Computed values

[DFT (r2SCAN)] InAl₃Ga₃P₄Sb₃ (Cm, monoclinic), +1.5% biaxial strain in the (001) plane: theoretical E_g (direct) = 0.671 eV
[r2SCAN+SOC] In₃AlP₄ (R3m, rhombohedral): theoretical E_g (direct) = 1.457 eV [measured: In3AlP4 (alloy, P63mc): band gap = 2.05 eV (nanostructure, 300 K, cathodoluminescence)]
[DFT (r2SCAN)] BeZn₄S₅ (R3m, rhombohedral): theoretical E_g (direct) = 3.051 eV
[GW (G0W0@HSE06)] Cd₃S₂Se (Cmc2₁, orthorhombic): theoretical E_g (direct) = 2.315 eV
[hybrid DFT (HSE06)] BaAg2SnS2Se2 (C2), -2% biaxial strain in the (001) plane: theoretical E_g (direct) = 1.669 eV, E(ε) − E(0) = 3.254 meV/atom, average in-plane stress (tensile positive) = -0.980 GPa
[hybrid DFT (HSE06)] Ba3Ca2Bi2O2 (P-4m2): theoretical E_g (direct) = 0.899 eV, hole effective mass (harmonic mean over directions) = 0.202 mₑ
[TM] InGa3P4 (P3m1): theoretical E_g (direct) = 1.024 eV
[hybrid DFT (HSE06)] Ba₃Sr₃S₂Se₄ (C2, monoclinic): theoretical E_g (direct) = 3.277 eV